1. SrC3Br (P21/m): r²SCAN bulk modulus 76 GPa
2. Ti4SiC3 (P63/mmc, hexagonal), spin-orbit: if heavy: phonons alone in r²SCAN, at 300 K phonon-limited resistivity at 300 K 26.00 μΩ cm, mean free path of electrons at 300 K in r2SCAN, with any correction for spin-orbit coupling 7.6 nm [measured: Ti4SiC3 (P63/mmc): resistivity 35.1 μΩ cm (in the basal plane, 293 K, thick-film limit of a Fuchs-Sondheimer fit)]
3. FeTlAlH6 (C2/m, monoclinic): r²SCAN+rVV10 density 4.58 g/cm³, energy above competing phases 87 meV/atom, cohesive energy 2.76 eV/atom
4. ScGeO(100) (P4/nmm, tetragonal): r²SCAN surface energy 1.06 J/m²
5. Ta3Os(310) (Pm-3n, cubic): r²SCAN work function 4.22 eV
6. TaMn (Pm-3m): GGA-PBEsol calculated band gap 0.00 eV
7. Ta4CN3 (P-3m1, trigonal): GGA-PBEsol calculated band gap 0.00 eV
8. B21O24N5 (P312, trigonal): HSE06 volume 25.9 Å³ per atom
9. Bi3PTe2Br2 (R3m, rhombohedral): rev-vdW-DF2 energy of formation -0.33 eV per atom
10. Zr4CN3 (I4/mmm, tetragonal): GGA-PBEsol density 7.23 g/cm³, energy above competing phases -2 meV/atom, states at Fermi level 0.30 per eV per atom
11. Ga2TeS4 (I4/m, tetragonal): HSE06+D3 calculated band gap 2.62 eV
12. MnVSiO4 (Imma, orthorhombic), temperature: 300: r²SCAN+U share of the heat-carrying phonons' scattering that is by four-phonon collisions at 300 K by the Boltzmann equation in r2SCAN+U 5.0 %, free path beyond which half of the heat is carried at 300 K by the Boltzmann equation in r2SCAN+U 73.7 nm